{"compound": "A15 Ti3Au", "method": "rev-vdW-DF2", "DOS within ~0.4 eV of EF [states/eV per atom]": 1.104}
{"compound": "TiNbSi2", "space_group": "Immm", "system": "(010) surface, 9.1 Å film", "method": "SevenNet-l3i5 (machine-learned potential)", "γ_surf [J m-2]": 1.19}
{"compound": "orthorhombic PtGe", "method": "SevenNet-l3i5 (machine-learned potential)", "cell volume per atom [Å³/atom]": 16.9, "experiment": "volume = 16.08 Å³/atom (diffraction)"}
{"compound": "rhombohedral Ge1 Sb1 Sc1 Te4", "space_group": "R3m, rhombohedral", "system": "As substituting for Te (As_Te) (next to 3 Sc), 1 out of 16", "method": "rev-vdW-DF2", "DOS within ~0.4 eV of EF [states/eV per atom]": 0.134}
{"compound": "Mg2SnP2", "space_group": "P-4m2", "method": "PBE", "cell length a [angstrom]": 3.770, "unit-cell parameter c [angstrom]": 7.537, "theoretical density [g/cm3]": 3.554, "⟨dNN⟩ [angstrom]": 2.698, "average distance from Sn to its 4 nearest neighbors [angstrom]": 2.860}
{"compound": "LiGe", "space_group": "I41/amd", "system": "(001) surface, 17.1 Å film", "method": "PBEsol", "computed band gap Eg [eV]": 0.00}
{"compound": "cubic ordered Hf0.75Zr0.25N", "space_group": "Pm-3m, cubic", "system": "C substituting for N (C_N) (next to 4 Hf and 2 Zr), 1 out of 16", "method": "r2SCAN", "DOS within ~0.4 eV of EF [states/eV per atom]": 0.289}
{"compound": "1T-NbSe2", "space_group": "P-3m1", "system": "sheet, 1 layer", "method": "PBE", "DOS within ~0.2 eV of EF [states/eV per atom]": 0.700}
{"compound": "ZrBr", "space_group": "R-3m", "method": "rev-vdW-DF2", "E_f [eV atom⁻¹]": -1.23}
{"compound": "zinc blende GaN", "system": "(1 1 0) slab, 8.0 Å thin film", "method": "PBE0@PBE", "computed band gap Eg [eV]": 3.25, "experiment": "bulk GaN (zincblende, F-43m): band gap = 3.3 eV (0 K, direct)"}
{"compound": "trigonal Co1 Ni1 Ru1", "space_group": "P3m1, trigonal", "method": "PBEsol", "cell volume per atom [Å³/atom]": 11.5}
{"compound": "Mo3WSe6Te2", "system": "sheet", "method": "PBE", "remark": "doubtful", "ionisation energy [eV]": 4.94}
{"compound": "hexagonal S2 W1", "space_group": "P6_3/mmc, hexagonal", "system": "sheet, N = 5 layers", "method": "PBE+D3(BJ)", "⟨dNN⟩ [angstrom]": 2.408, "distance between the outermost atomic planes [angstrom]": 27.47, "average spacing between adjacent layers [angstrom]": 6.079}
{"compound": "hexagonal Mg2 O8 Zr3", "space_group": "P6_3mc, hexagonal", "method": "PBE", "εs": 18.4}
{"compound": "monoclinic O3 Pb1 Sn2", "space_group": "P2_1/m, monoclinic", "system": "Au substituting for Sn (Au_Sn) (site 2 of 2), 1 out of 8", "method": "LDA", "DOS within ~0.4 eV of EF [states/eV per atom]": 0.119}
{"compound": "monoclinic O4 P1 Sb1", "space_group": "P2_1/m, monoclinic", "method": "MACE-MPA-0+D3(BJ) (machine-learned potential)", "cell volume per atom [Å³/atom]": 14.1}
{"compound": "orthorhombic Ag1 Cu5 Sn2", "space_group": "Pmm2, orthorhombic", "system": "In substituting for Ag (In_Ag), 1 out of 4", "method": "vdW-DF-C09", "remark": "doubtful: it includes the strain energy of another functional's geometry", "substitution energy E_sub [eV]": 0.49}
{"compound": "BaNCSCl", "space_group": "P21/m", "system": "(010) surface, 6.9 Å film", "method": "RPBE", "EA [eV]": 1.52}
{"compound": "orthorhombic Ni1 Pt1 Si2", "space_group": "Pmc2_1, orthorhombic", "system": "(0 1 0) slab, 17.6 Å thin film", "method": "PBE", "γ_surf [J m-2]": 1.97}
{"compound": "tetragonal Mn2As", "space_group": "P4/nmm, tetragonal", "system": "(0 0 1) slab, 12.6 Å thin film", "method": "r2SCAN", "computed band gap Eg [eV]": 0.00}
{"compound": "Cu2ZnGeTe4", "space_group": "I-42m", "system": "Cd substituting for Cu, 1 in 8", "method": "PBEsol", "substitution energy E_sub [eV]": -0.05}
{"compound": "rhombohedral ordered Ga0.5Al1.5O3", "space_group": "R3, rhombohedral", "system": "neutral Al vacancy (V_Al) (site 1 of 3), vs. pure elements, 40 atoms/cell", "method": "PBE", "remark": "doubtful: it includes the strain energy of another functional's geometry", "defect formation enthalpy ΔHf [eV]": 11.69}
{"compound": "trigonal ordered W0.5Mo0.5N", "space_group": "P3m1, trigonal", "system": "neutral W vacancy (V_W), supercell of 36 atoms", "method": "PBE", "avg. 1NN radial relaxation around the defect (+ outward, − inward) [angstrom]": 0.056, "maximum change in position of a host atom [angstrom]": 0.290}
{"compound": "alpha-LiBO2", "system": "(0 1 0) slab, 10.9 Å thin film", "method": "LAK", "EA [eV]": 0.90}
{"compound": "rhombohedral Cd1 Ge1 O6 Sn1 Zn1", "space_group": "R3, rhombohedral", "method": "PBE", "E_f [eV atom⁻¹]": -1.44}
{"compound": "tetragonal Hf4 N5 Sc1", "space_group": "I4/m, tetragonal", "system": "(0 0 1) slab, 9.0 Å thin film", "method": "PBE", "WF [eV]": 2.15}
{"compound": "trigonal Ag1 Cr1 Te2", "space_group": "P-3m1, trigonal", "system": "(11-20) slab, 4.2 Å thin film", "method": "HSE06", "remark": "doubtful: this k-mesh is coarse for a metal", "WF [eV]": 5.19}
{"compound": "monoclinic ordered Hf0.5Ti0.5O2", "space_group": "P2_1/c, monoclinic", "system": "(0 0 1) slab, 10.4 Å thin film", "method": "WC", "ionisation energy [eV]": 6.62}
{"compound": "Al1 Ga2 In3 Se4 Te2", "system": "sheet", "method": "r2SCAN", "CBM effective mass [m₀]": 0.21}
{"compound": "SrMg2 Laves phase", "system": "(10-10) slab, 16.7 Å thin film", "method": "WC", "WF [eV]": 2.80}
{"compound": "tetragonal ordered Ga0.2Al0.8P", "space_group": "I-4, tetragonal", "system": "(1 0 0) slab, 8.7 Å thin film", "method": "r2SCAN", "EA [eV]": 4.85}
{"compound": "S2 Sn1", "system": "neutral Sn-on-S antisite (Sn_S) in a sheet, supercell of 36 atoms", "method": "AM05", "total magnetic moment per cell [μ_B]": 2, "maximum local spin moment [μ_B]": 0.392}